DFT results

Co3Ge2S2 [R-3m], +1.2% [0001] uniaxial strain; PET-OMat-S (machine-learned potential); mean atomic volume 14 Å³/atom
MnEuSb2 [I4/mmm]; PET-OMat-S (machine-learned potential) (remark: not the ground state); mean atomic volume 26 Å³/atom
Ti2LaKO6 [Pmm2]; SevenNet-0 (machine-learned potential); mean atomic volume 12 Å³/atom
LaPd3N2I2 [Cc]; BLYP; mean atomic volume 27 Å³/atom
SrAg2ZrSe4 [Cmm2]; r2SCAN (remark: doubtful: it relaxed to a cell whose proportions differ from the given one's by over 8%); mean atomic volume 25 Å³/atom
ordered PbZr0.5Ti0.5O3 [I4mm], (001) biaxial strain, ε = +0.75%; PET-OMat-S (machine-learned potential); mean atomic volume 14 Å³/atom
TiVC2 [P4/mmm]; PET-OMAD-S (machine-learned potential); mean atomic volume 9 Å³/atom
Pt3Ge2 [Cmcm], -2.4% [010] uniaxial strain; SevenNet-0 (machine-learned potential); mean atomic volume 17 Å³/atom [lab value: unstrained Pt3Ge2 (Pnma): volume = 15.83 Å³/atom (diffraction)]
Be5Sc [P6/mmm]; vdW-DF-cx; mean atomic volume 10 Å³/atom
Co6WTa [P-6m2], +1.2% [11-20] uniaxial strain; EAM (force field); mean atomic volume 12 Å³/atom
GeTiO3 [R-3]; MACE-MPA-0 (machine-learned potential); mean atomic volume 15 Å³/atom
MoC [P63mc]; SevenNet-l3i5 (machine-learned potential); mean atomic volume 12 Å³/atom
ordered In0.4Ga0.6As [C2]; PBE+D3; mean atomic volume 26 Å³/atom
InCuFeCr [P4mm], pressurized to 4 GPa; PBEsol (remark: not the ground state); mean atomic volume 14 Å³/atom
BiLi3 [P63/mmc]; PBE; mean atomic volume 21 Å³/atom
Al2PBr [R-3m], pressurized to 2 GPa; PET-OMat-S (machine-learned potential); mean atomic volume 20 Å³/atom
ordered SnS1.25Se0.75 [Cm], +1.6% [100] uniaxial strain; MACE-MPA-0 (machine-learned potential); mean atomic volume 26 Å³/atom
In4YN5 [I4/m], (001) biaxial strain, ε = +0.75%; PET-MAD-S 1.6 (machine-learned potential); mean atomic volume 13 Å³/atom
Cd3Be3S5Te [P3m1]; PET-OMat-S (machine-learned potential); mean atomic volume 21 Å³/atom
ordered Ti0.75Zr0.25N [C2/m]; PET-MAD-S 1.6 (machine-learned potential); mean atomic volume 10 Å³/atom
ordered Ge0.5Si0.5O2 [Imm2], pressurized to 2.5 GPa; PET-OMat-S (machine-learned potential); mean atomic volume 18 Å³/atom
ZnCdMgO3 [P-3m1], (11-20) biaxial strain, ε = -1%; PBEsol; mean atomic volume 11 Å³/atom
ordered Na0.75Li0.25S [P3m1], (0001) biaxial strain, ε = +2%; PET-OMat-S (machine-learned potential); mean atomic volume 22 Å³/atom
TaHfSi2 [Pmmm]; PBEsol; mean atomic volume 16 Å³/atom
HgZn5Se3Te3 [P3m1]; WC; mean atomic volume 27 Å³/atom
ordered PbHgS1.5Se0.5 [P3m1], pressurized to 3 GPa; PET-OMat-S (machine-learned potential); mean atomic volume 30 Å³/atom
Ti2ScKO6 [Pmm2]; MACE-MPA-0 (machine-learned potential); mean atomic volume 13 Å³/atom
brucite-type H2CdO2, (0001) biaxial strain, ε = -1%; PBE+D3(BJ); mean atomic volume 10 Å³/atom [lab value: unstrained H2CdO2 (Cm): volume = 9.85 Å³/atom (diffraction)]
TiLa2O5 [Pnma], (001) biaxial strain, ε = -1%; PBEsol; mean atomic volume 15 Å³/atom [lab value: unstrained TiLa2O5 (Pnma): volume = 15.47 Å³/atom (diffraction)]
Cd2SeTe [P-4m2]; PBE; mean atomic volume 33 Å³/atom
SnCSi2O8 [C2], at 2 GPa; SevenNet-l3i5 (machine-learned potential); mean atomic volume 12 Å³/atom
RuNiSi [F-43m]; LDA; mean atomic volume 13 Å³/atom